{"compound": "WMo3S8", "space_group": "Pmm2", "system": "iron on the molybdenum site (site 3 of 3), 1/6 substitution", "method": "GGA-PBE", "total magnetization of the cell [μB]": 2, "largest local magnetic moment (spin contribution) [μB]": 1.899}
{"compound": "TaWMo", "space_group": "Fmm2", "system": "(100) surface, 7.9 Å film", "method": "GGA-PBEsol", "average distance from each atom to its closest neighbor [Å]": 2.606, "film thickness (nucleus to nucleus) [Å]": 6.343, "minimum distance between any two atoms [Å]": 2.533}
{"compound": "In3GaTeSe3", "space_group": "P3m1", "system": "arsenic on the selenium site (site 3 of 3), As doping level: 16.7%", "method": "PBE+D3(BJ)", "lattice parameter along the a axis [Å]": 4.068, "c-axis length [Å]": 16.33, "mean dopant-site bond length (CN = 3) [Å]": 2.604, "lattice volume change on a per-atom basis [%]": -0.668}
{"compound": "Cu4OS", "space_group": "P-43m", "method": "GGA-PBEsol", "calculated minimum direct band gap [eV]": 1.144}
{"compound": "Ga2AlN3", "space_group": "P6_3mc", "system": "neutral nitrogen vacancy (next to 4 Ga), 48 atoms/cell", "method": "HSEsol", "remark": "doubtful", "total magnetization of the cell [μB]": 0.500, "largest local magnetic moment (spin contribution) [μB]": 0.026}
{"compound": "AlIn3Ga2N6", "space_group": "P1", "method": "GFN1-xTB (tight binding)", "incompressibility [GPa]": 87}
{"compound": "ZB InP (110)", "system": "12.6 Å thin film", "experiment": "surface energy = 0.86 J/m² (single crystal, (110) face, indentation bend fracture)", "method": "optB86b-vdW", "remark": "doubtful: it includes the strain energy of another functional's geometry", "surface energy per unit area [J m-2]": 0.8}
{"compound": "Sc4InN5", "space_group": "R-3m", "method": "HSEsol", "calculated largest eigenvalue gap in the neighborhood of the Fermi level [eV]": 1.408, "calculated highest occupied to lowest unoccupied eigenvalue gap [eV]": 1.408}
{"compound": "chalcopyrite AgInSe2 (110)", "space_group": "I-42d", "system": "6.6 Å thin film", "method": "LAK", "CBM depth below vacuum [eV]": 4.2}
{"compound": "NaTlGeF6", "space_group": "F-43m", "method": "GGA-PBEsol", "remark": "doubtful", "reciprocal of the direction-averaged inverse hole effective mass [m_e]": 1.584}
{"compound": "Ni3CuSn2 (11-20)", "space_group": "P-6m2", "system": "4.3 Å thin film", "method": "GGA-PBE", "remark": "doubtful", "density of states within about 0.2 eV of the Fermi energy [states/eV per atom]": 0.771}
{"compound": "HfZrS6", "system": "nanosheet", "method": "GGA-PBE", "calculated electronic band gap [eV]": 1.1}
{"compound": "Fe6PtNi", "space_group": "P-6m2", "method": "revTPSS", "remark": "doubtful: it includes the strain energy of another functional's geometry", "enthalpy of formation [eV/atom]": 0.1}
{"compound": "GeSi3", "space_group": "C2/m", "method": "PET-MAD-S 1.6 (machine-learned potential)", "isotropic shear modulus μ (Hill approximation) [GPa]": 52.22, "E_Hill [GPa]": 129.5, "Hill-averaged Poisson ratio": 0.239, "theoretical Vickers hardness (H_v, empirical model) [GPa]": 7.886, "longitudinal sound velocity v_l (polycrystalline) [km s⁻¹]": 6.971, "polycrystalline transverse sound velocity [km s⁻¹]": 4.080}
{"compound": "fluorite-type PtAl2", "space_group": "Fm-3m", "method": "LDA", "density of states within about 0.4 eV of the Fermi energy [states/eV per atom]": 0.387}
{"compound": "Zr2Ir", "space_group": "I4/mcm", "system": "V substituting for Zr, 1 in 16", "method": "GGA-PBEsol", "lattice parameter along the a axis [Å]": 6.431, "c-axis length [Å]": 5.593, "mean dopant-site bond length (CN = 15) [Å]": 3.174, "lattice volume change on a per-atom basis [%]": -1.859}
{"compound": "monoclinic HfO2 (001)", "space_group": "P2_1/c", "system": "10.4 Å thin film", "method": "LDA", "remark": "doubtful: the cells may differ in a second way, such as a distortion that only some of them made, so their differences needn't come from the stated change", "E_vac − E_VBM [eV]": 7.4}
{"compound": "LiMn2InTe4", "space_group": "I-42m", "system": "neutral manganese vacancy, 32 atoms/cell", "method": "GGA-PBE", "total magnetization of the cell [μB]": 3, "largest local magnetic moment (spin contribution) [μB]": 4.024}
{"compound": "Li2CuAgS2", "space_group": "P-4m2", "method": "GGA-PBE", "remark": "doubtful: it includes the strain energy of another functional's geometry", "alloy formation enthalpy from the P42/mmc parent compounds LiCuS and LiAgS [meV atom⁻¹]": 5.371}
{"compound": "BiSbS2I2", "space_group": "Pmc21", "method": "PBEsol+D3(BJ)", "cell volume per atom [Å^3/atom]": 27}
{"compound": "Cd3HgZnTe5 (11-20)", "space_group": "R3m", "system": "4.6 Å thin film", "method": "GGA-PBE", "CBM depth below vacuum [eV]": 3.6}
{"compound": "NdGaO3", "space_group": "R-3c", "experiment": "NdGaO3 (Pnma): volume = 11.44 Å³/atom (diffraction)", "method": "MACE-MPA-0 (machine-learned potential)", "cell volume per atom [Å^3/atom]": 12}
{"compound": "MnZn (110)", "space_group": "Pm-3m", "system": "4.2 Å thin film", "method": "GGA-PBEsol", "magnetization M [μB per atom]": 1.7}
{"compound": "zircon-type ScAsO4", "space_group": "I4_1/amd", "method": "GGA-PBEsol", "enthalpy of formation [eV/atom]": -2.2}